- AgYGe [P-62m, hexagonal]: PET-MAD-S 1.6 (machine-learned potential) bulk modulus 84 GPa
- Al2SeS [P-6m2, hexagonal]: PBE+D3(BJ) bulk modulus 33 GPa
- SiGe [P3m1, trigonal]: PBEsol bulk modulus 81 GPa
- NaTl-type CdLi [Fd-3m, cubic]: PBEsol bulk modulus 42 GPa
- MgHg7S6Se2 [P3m1]: PET-MAD-S 1.6 (machine-learned potential) bulk modulus 52 GPa
- Cu2ScGaO4 [P-3m1]: SevenNet-0+D3(BJ) (machine-learned potential) bulk modulus 138 GPa
- rock-salt germanium(II) selenide [Fm-3m, cubic]: rVV10 bulk modulus 57 GPa [observed: GeSe (Pnma): bulk modulus = 37.9 GPa]
- tellurium-I: PBE bulk modulus 21 GPa [observed: bulk modulus = 23 GPa (298 K, isothermal)]
- Al3PAsSb [Cm, monoclinic]: PBE bulk modulus 64 GPa
- inverse perovskite InSc3C: PET-OMat-S (machine-learned potential) bulk modulus 95 GPa
- Ag2Cu3NiSn2 [Pm]: PET-OMat-S (machine-learned potential) bulk modulus 98 GPa
- AlGaInSb3 [Cm, monoclinic]: PET-OMAD-S+D3(BJ) (machine-learned potential) bulk modulus 52 GPa